Calculated properties

r2SCAN run on HfNiGe in Pnma finished: formation energy = -0.77 eV per atom
r²SCAN+rVV10 run on CuTaNbSe4 in P2/m, #10 finished: formation energy = -0.80 eV per atom
r²SCAN+U run on NaLaCrOsO6 in P21 finished: formation energy = -2.35 eV per atom
r²SCAN+U run on Lu4V3TcO14 in R-3m, #166 finished: formation energy = -3.08 eV per atom
PBE run on SrNi12Si6 in R-3m, #166 finished: formation energy = -0.47 eV per atom
r²SCAN+rVV10 run on Hg4AsSeI in R3m finished: formation energy = -0.10 eV per atom
r²SCANh run on barium oxide in P4/nmm, #129 finished: formation energy = -2.64 eV per atom [measured: BaO (NaCl type, Fm-3m): formation enthalpy = -553.5 kJ/mol, or -2.868 eV/atom (298 K)]
r²SCAN+U run on CdNiF5 in P-1 finished: formation energy = -2.13 eV per atom
r²SCAN+rVV10 run on Rb2Sb3 in Fmmm, #69 finished: formation energy = -0.46 eV per atom
HSEsol run on Ag2PdBr6 in I4/m, #87 finished: formation energy = -0.34 eV per atom
r²SCAN+U run on Li2VO3 in Fddd, #70 finished: formation energy = -2.46 eV per atom
r2SCAN run on AuCd in Cmcm, #63 finished: formation energy = -0.21 eV per atom [measured: AuCd (Pm-3m): formation enthalpy = -37.8 kJ/mol]
r2SCAN run on lutetium tantalate in I4_1/amd, #141 finished: formation energy = -3.37 eV per atom
PBE run on CaHf(BO3)2 in R-3, #148 finished: formation energy = -2.95 eV per atom
HSE06 run on Li2SrMgF6 in R3 finished: formation energy = -3.48 eV per atom
r²SCAN+D4 run on P3O2F11 in P1, no spin finished: formation energy = -2.70 eV per atom
HSE06 run on CdPtO3 in P6322 finished: formation energy = -0.63 eV per atom
r2SCAN run on NaLi2SrH6 in Fm-3m finished: formation energy = -0.26 eV per atom
r2SCAN run on MnRuSn4 in I422 finished: formation energy = -0.07 eV per atom
HSE06 run on lithium aluminate in I-42d, #122 finished: formation energy = -2.81 eV per atom [measured: LiAlO2 (phase not stated): formation enthalpy = -1188.7 kJ/mol, or -3.0799 eV/atom (298 K)]
r²SCAN+U+rVV10 run on ferric chloride in Im-3, #204 finished: formation energy = -0.95 eV per atom [measured: FeCl3 (molysite, R-3): formation enthalpy = -399.5 kJ/mol (298.15 K)]
r2SCAN run on Eu3In2C2 in I4/mmm, #139 finished: formation energy = -0.28 eV per atom
r²SCAN+U run on Mn2TiMoO6 in R3, #146 finished: formation energy = -2.38 eV per atom
PBE run on Gd2NiSi2 in C2/m, #12 finished: formation energy = -0.80 eV per atom